First-principles data

1. Fe2(C2O4)(HPO4)2·2H2O [P-1]: r²SCAN+U+rVV10 volume 10.1 Å³ per atom [observed: volume 10.45 Å³/atom (293 K, diffraction)]
2. CaMg8Ga4 [I4/mmm]: r²SCAN+rVV10 volume 20.7 Å³ per atom
3. NbPSe [Immm]: PBEsol volume 17.0 Å³ per atom [observed: volume 17.15 Å³/atom (diffraction)]
4. weberite-type La3O7Ta: r²SCAN+rVV10 volume 14.8 Å³ per atom
5. CaLa2Te4 [I-42d]: r²SCAN+rVV10 volume 32.0 Å³ per atom
6. cobalt aluminum boride Co3Al2B2 [Cmmm]: r2SCAN volume 9.7 Å³ per atom
7. barium yttrium iron oxide Ba2YFe3O8 [P4/mmm]: r2SCAN volume 12.9 Å³ per atom
8. copper scandium selenide CuScSe2 [C2/m]: r²SCAN+rVV10 volume 20.4 Å³ per atom
9. chernovite-(Y) (AsO4Y): HSE06 volume 13.1 Å³ per atom [observed: volume 12.40 Å³/atom (diffraction)]
10. Cu2BeGeSe4 [I-4]: r2SCAN volume 20.2 Å³ per atom
11. Sb4Se4Si [P-3m1]: r²SCAN+rVV10 volume 26.8 Å³ per atom
12. IrGa3 intermetallic [P63/mmc]: r2SCAN volume 15.9 Å³ per atom
13. tetragonal CdP2: r2SCAN volume 23.4 Å³ per atom [observed: volume 23.04 Å³/atom (diffraction)]
14. zinc beryllium telluride ZnBeTe2 [Pna21]: r²SCAN+rVV10 volume 25.2 Å³ per atom
15. La2Au5Sn3 intermetallic [C2/c]: r2SCAN volume 23.9 Å³ per atom
16. strontium molybdenum oxide Sr3MoO6 [R-3]: r²SCAN+U volume 15.9 Å³ per atom
17. AgGa5S8 [P-42m]: HSE06 volume 22.2 Å³ per atom
18. ordered BeTe0.5Se0.5 [I-42d]: r2SCAN volume 19.8 Å³ per atom
19. Zr7TaN8 [Fm-3m]: r2SCAN volume 11.8 Å³ per atom
20. copper scandium iridium oxide CuSc17Ir6O36 [P1]: r2SCAN volume 11.7 Å³ per atom
21. ordered Sb2Se0.75S2.25 [P-1]: r²SCAN+rVV10 volume 25.4 Å³ per atom
22. zirconium palladium silicide ZrPdSi [Pnma]: r2SCAN volume 16.4 Å³ per atom
23. SrAuIn intermetallic [Pnma]: r2SCAN volume 26.3 Å³ per atom
24. Pb3TiO5 [P4mm]: r2SCAN volume 17.1 Å³ per atom